First-principles data

SrCuHfO4 in I4mm, tetragonal / MACE-MPA-0 (machine-learned potential) (remark: without LO-TO splitting) / highest zone-center phonon frequency: 633 cm⁻¹
4H-ZnS in P63mc, +2.4% biaxial strain in the (0001) plane / TPSS / computed smallest direct gap: 2.053 eV [expt.: unstrained ZnS (4H, P63mc): band gap 3.85 eV]
NiAs-type BiNi in P6_3/mmc, hexagonal / WC / density of states within about 0.2 eV of the Fermi level: 0.658 states/eV per atom / mean Fermi velocity: 5.899 10⁵ m/s
cubic CsPbF3, -1% uniaxial strain along [001] / DFT (PBEsol) / density: 5.987 g/cm³ / mean distance to the nearest neighbour: 2.590 Å / shortest distance from Pb to its first shell of neighbours: 2.378 Å / longest distance from Pb to its first shell of neighbours: 2.406 Å / mean transverse strain: 0.186 % [expt.: unstrained CsPbF3 (Pm-3m): density 6 g/cm³]
Pb2TiTaO6 in P4/mmm, on the lattice of Ba2TiTaO6 / DFT (PBEsol) / net magnetic moment: 0.04 μB per atom
TiSnSi2O8 in Pmmm, orthorhombic / MACE-MPA-0 (machine-learned potential) / shear modulus (Hill average): 121.9 GPa / Young's modulus (Hill average): 307.4 GPa / Poisson's ratio (Hill average): 0.261 / longitudinal speed of sound in a polycrystal: 8.755 km/s / transverse speed of sound in a polycrystal: 4.978 km/s / elastic Debye temperature: 768.1 K
AgFeMo2O8 in P2/c, monoclinic / PBE+U / formation energy: -1.75 eV per atom
B1 MgO / DFT (PBEsol) (remark: without LO-TO splitting) / highest zone-center phonon frequency: 393 cm⁻¹ [expt.: highest zone-centre phonon 396 cm⁻¹ (rocksalt, single crystal, 300 K, infrared spectroscopic ellipsometry)]